[r²SCAN] CuZnRuO₄ [Imma, orthorhombic]: volume = 10.9 Å³/atom
[r²SCAN] AgGa₂Al₃ [C2/m, monoclinic]: nearest neighbours (Ga–Al) = 2.75 Å, nearest neighbours (Ag–Al) = 2.79 Å
[r²SCAN] PdPt₂B [Cmcm, orthorhombic]: states at Fermi level with spin-orbit coupling = 0.42 per eV per atom
[r²SCAN] RbK₂RuO₄ [I-4, tetragonal]: mean spins with what they induce (Ru) = 1 μB
[r²SCAN] Cs₃CeF₇ [Cm, monoclinic]: hole mass (at 13° from [101]) = 27 m_e, hole mass (along b) = 49 m_e
[r²SCAN] SrCu₃S₃ [R-3, rhombohedral]: interband ε2 (0.5 eV) = 19, interband ε2 (0.75 eV) = 6.7, interband ε2 (1 eV) = 2.3, interband ε2 (1.25 eV) = 0.26, interband ε2 (1.5 eV) = 0.13, interband ε2 (2 eV) = 1.0
[r2SCAN+rVV10] ordered ZrTe₁.₅Se₀.₅ [P-3m1, trigonal]: elastic constant (C11) = 81.4 GPa, elastic constant (C12) = 16.9 GPa, elastic constant (C13) = 9.8 GPa, elastic constant (C33) = 34.4 GPa, elastic constant (C44) = 12.4 GPa, elastic constant (C14) = -4.0 GPa
[r²SCAN] MgIrTlH6 [P312]: electrons per atom (filled shells, H 1s) = 1.3, band centre from the valence band top (filled shells, H 1s) = -3.18 eV
[r²SCAN] Na₂UO₂(P₂O₇) [Pna2₁, orthorhombic]: volume = 13.4 Å³/atom; vs observed: volume 13.42 Å³/atom (diffraction)
[r²SCAN] MgHf₃P₄ [P2/c, monoclinic]: resistivity times mean free path along worst axis = 24.6 ×10⁻¹⁶ Ω m²
[r²SCAN] Mg4Pd15Sn [P4/mmm]: wavelength (dip in reflectance) = 620 nm, reflectance (dip in reflectance) = 59 %
[r2SCAN+U] Cs₃UCl₈ [P6₃mc, hexagonal]: nearest neighbours (U–Cl) = 2.59 Å, nearest neighbours (Cs–Cl) = 3.38 Å
[r2SCAN+rVV10] Rb₂Au₂PaTe₄ [C2/m, monoclinic]: electron mass (along b) = 7.7 m_e
[r²SCAN] SrLaN₂ [C2/m, monoclinic]: hydrostatic bulk modulus = 46.2 GPa
[r2SCAN+rVV10] C7H6BNO2 [P21/c]: quadrupole coupling size (N) = 3.40 MHz, highest NQR line (N) = 2.75 MHz
[r²SCAN] KCuTiSe3 [P21/m]: electrons per atom (filled shells, Se 4p) = 4.8, band centre from the valence band top (filled shells, Se 4p) = -3.16 eV
[r²SCAN] Ta₂NbGe₆ [C222, orthorhombic]: absorption of a small sphere in water (400 to 700 nm) = 7.5 μm²/μm³, absorption of a small sphere in water (700 to 1350 nm) = 3.7 μm²/μm³
[r²SCAN] YScRu [I4mm, tetragonal]: field gradient Vzz (Ru) = 6.44 ×10²¹ V/m², field gradient's asymmetry (Ru) = 0.00, quadrupole coupling size (Ru) = 71.6 MHz, highest NQR line (Ru) = 21.5 MHz
[r2SCAN+U] K₂WCl₂F₄ [C2/m, monoclinic]: energy above hull = 0.0 meV/atom, density = 3.80 g/cm³
[r²SCAN] Ni₂InSe₂S [Cc, monoclinic]: shear modulus = 24.0 GPa, Young's modulus = 63.8 GPa, Poisson ratio = 0.33, density = 5.50 g/cm³, hydrostatic bulk modulus = 62.0 GPa, universal anisotropy index = 0.99
[r2SCAN+rVV10] Mg3(PO4)2·8H2O [C2/m]: energy of formation = -1.73 eV/atom
[r2SCAN+rVV10] Cs₂MnRhS₄ [C2/c, monoclinic]: mean electron mass = 2.60 m_e
[r²SCAN] V₁₂Al₃C₈ [P6₃/mcm, hexagonal]: electrons per atom (filled shells, V 3d) = 3.9, band centre from the Fermi level (filled shells, V 3d) = -2.98 eV, electrons per atom (filled shells, Al 3p) = 2.3, band centre from the Fermi level (filled shells, Al 3p) = -3.47 eV, electrons per atom (filled shells, C 2p) = 3.3, band centre from the Fermi level (filled shells, C 2p) = -4.67 eV
[r2SCAN+rVV10] Fr₂K₂OI₂ [I4/mmm, tetragonal]: mean electron mass = 0.33 m_e
[r²SCAN] MgMnRu₂C [P4/mmm, tetragonal]: unscreened plasma energy of free electrons = 3.13 eV, lowest plasmon = 15.95 eV, sunlight absorbed by an opaque piece = 44 %, daylight through a 10 nm film = 27 %, mean interband ε2 from 800 to 2500 nm = 36
[r²SCAN] Ti₂Nb₂VB₆ [Cmmm, orthorhombic]: plasma frequency = 3.21 eV, rms Fermi velocity = 4.36 ×10⁵ m/s, resistivity times mean free path = 22.5 ×10⁻¹⁶ Ω m², lowest plasma frequency = 2.54 eV, highest plasma frequency = 3.66 eV, resistivity times mean free path along best axis = 17.9 ×10⁻¹⁶ Ω m²
[r²SCAN] Sr₂AuGa₇ [P4mm, tetragonal]: mean Bader basin volume (Sr) = 19.1 Å³, mean Bader basin volume (Au) = 27.8 Å³, mean Bader basin volume (Ga) = 20.6 Å³
[r²SCAN] Ni₅RhIn₃Sn₃ [Pmm2, orthorhombic]: energy of formation = -0.26 eV/atom
[r²SCAN] Ta₄Nb₃Pd [P4/mmm, tetragonal]: mean Bader basin volume (Ta) = 17.8 Å³, mean Bader basin volume (Nb) = 16.8 Å³, mean Bader basin volume (Pd) = 19.4 Å³
[r2SCAN shifted to the HSE06 gap] Ag3ClF4 [Cc]: refractive index at 589 nm (along b) = 0.74, refractive index at 589 nm (at 10° from a) = 0.79, refractive index at 589 nm (at 32° from c) = 1.83
[r²SCAN] LaRh₆GeAs₃ [P-6m2, hexagonal]: energy of formation = -0.79 eV/atom
[r2SCAN+SOC] C₄H₁₀TeS₂Br₄ [P1, triclinic]: valence spin splitting = 68 meV, conduction spin splitting = 74 meV, conduction spin splitting coefficient α = 0.34 eV Å